BEEF-vdW run on rhombohedral Ni₃Au₂Ga₂ (space group R3̄m) finished: formation energy from the elements = -0.19 eV/atom
DFT (r2SCAN) run on tetragonal NaBaOH (space group P4/nmm) finished: formation energy from the elements = -1.50 eV/atom
DFT-PBEsol run on Ba2ScAgO4 (space group P4/mmm) finished: formation energy from the elements = -2.58 eV/atom
r2SCAN+rVV10 run on tetragonal FeIn₃ (space group P4₂/mnm) (remark: doubtful: a missing or small moment may come from starting with too little spin, or none) finished: formation energy from the elements = 0.14 eV/atom
hybrid DFT (HSE06) run on tetragonal Hf₄MnPd₃ (space group P4/mmm) finished: formation energy from the elements = -0.43 eV/atom
hybrid DFT (HSE06) run on hexagonal Hf₆CuTe₂ (space group P6̄2m) finished: formation energy from the elements = -0.42 eV/atom
DFT-PBEsol run on trigonal BeHg₂Se₂Te (space group P3m1) finished: formation energy from the elements = -0.26 eV/atom
MACE-MPA-0 (machine-learned potential) run on orthorhombic FeCo₅ (space group Cmmm) finished: formation energy from the elements = 0.02 eV/atom
hybrid DFT (HSE06) run on cubic WTlCl₆ (space group F4̄3m) (remark: doubtful: it includes the strain energy of another functional's geometry) finished: formation energy from the elements = -0.91 eV/atom
DFT (LDA) run on C18H10I2O2S2 (space group P21/c) (remark: doubtful: it includes the strain energy of another functional's geometry) finished: formation energy from the elements = -0.08 eV/atom
DFT-PBEsol run on cubic Cs₂InCrCl₆ (space group Fm3̄m) (remark: not the ground state) finished: formation energy from the elements = -1.51 eV/atom
MACE-MPA-0 (machine-learned potential) run on Hf3N2 (space group R-3c) finished: formation energy from the elements = -1.50 eV/atom
optB88-vdW run on orthorhombic Hf₂Pt₃Ni₃ (space group Pmmm) (remark: doubtful: it includes the strain energy of another functional's geometry) finished: formation energy from the elements = -0.83 eV/atom
SevenNet-0 (machine-learned potential) run on tetragonal OsAl₂B₂ (space group P4/mbm) finished: formation energy from the elements = -0.27 eV/atom
DFT (r2SCAN) run on rhombohedral Cd₃SnZnTe₅ (space group R3m) (remark: doubtful: it includes the strain energy of another functional's geometry) finished: formation energy from the elements = -0.34 eV/atom
DFT (r2SCAN) run on tetragonal Y₂Hf₃NbRh₆ (space group I4mm) finished: formation energy from the elements = -0.82 eV/atom
DFT (r2SCAN) run on hexagonal Hf₂ZrMo₃N₆ (space group P6̄2m) finished: formation energy from the elements = -1.09 eV/atom
DFT (LDA) run on Ti4CrN4 (space group I4/m) (remark: doubtful: it includes the strain energy of another functional's geometry) finished: formation energy from the elements = -1.89 eV/atom
DFT (r2SCAN) run on orthorhombic Yb₂Co₃NiSi₄ (space group C222) (remark: doubtful: it includes the strain energy of another functional's geometry) finished: formation energy from the elements = -0.68 eV/atom
DFT-PBEsol run on V4N3 (space group R-3m) finished: formation energy from the elements = -1.15 eV/atom
PET-OMat-S (machine-learned potential) run on Cu4SnSiS6 (space group Cm) finished: formation energy from the elements = -0.39 eV/atom
DFT (r2SCAN) run on cubic SrPbO₃ (space group Pm3̄m) finished: formation energy from the elements = -1.81 eV/atom; vs expt.: SrPbO3 (Pnma): formation enthalpy = -949.4 kJ/mol (powder, 298.15 K, isoperibol solution calorimetry in 6M HCl)
r2SCAN+D3(BJ) run on trigonal HfPt₂Se₃Te₃ (space group P3m1) finished: formation energy from the elements = -0.60 eV/atom
PET-OMAD-S (machine-learned potential) run on cubic AgZn₅ (space group F4̄3m) finished: formation energy from the elements = -0.01 eV/atom